First-principles data

Q: What does SevenNet-l3i5 (machine-learned potential) give for Zn4SSeTe2 in P3m1, no. 156?
A: The lowest optical phonon at the zone centre (negative if imaginary) is 33.10 cm⁻¹.

When Ni (Fm-3m) is measured, the volume is 10.94 Å³/atom (diffraction).
Task: estimate the AM05 result for Ni in Fm-3m.
Answer: volume 10.3 Å³/atom

Task: estimate the MACE-MPA-0 (machine-learned potential) result for Si<sub>Ge</sub>[0] in WGeSi in #107 (27-atom cell, from the pure elements).
Answer: formation energy -0.65 eV

Q: What does HSE06@PBE give for the (100) surface of matlockite-type BaFCl in P4/nmm (6.6 Å film)?
A: The ionization potential is 7.00 eV.

Q: What does PBEsol give for As<sub>O</sub> (site 1 of 3) in Ba<sub>3</sub>Zr<sub>2</sub>O<sub>7</sub> in #139 (1 in 14)?
A: The lattice constant c is 21.77 Å, the mean distance from the doped site to its 2 nearest neighbours is 2.561 Å and the change in volume per atom is 7.903 %.

Task: estimate the r2SCAN result for Sn<sub>Ga</sub> (site 1 of 6) in Ga<sub>3</sub>As<sub>2</sub>Sb in #156 (5.56% Sn).
Answer: lattice constant a 4.167 Å, lattice constant c 20.21 Å, mean distance from the doped site to its 4 nearest neighbours 2.725 Å and change in volume per atom 2.170 %

Q: What does r2SCAN give for TiMoRh<sub>3</sub>Co<sub>3</sub> in #99?
A: The density of states within about 0.4 eV of the Fermi level is 0.766 states/eV per atom.

Q: What does PBEsol give for a (110) slab of NiFe (about 9 Å thick ({100} on the underlying cubic axes), with Ru for the outermost Fe) (remark: doubtful)?
A: The density of states within about 0.2 eV of the Fermi level is 1.269 states/eV per atom.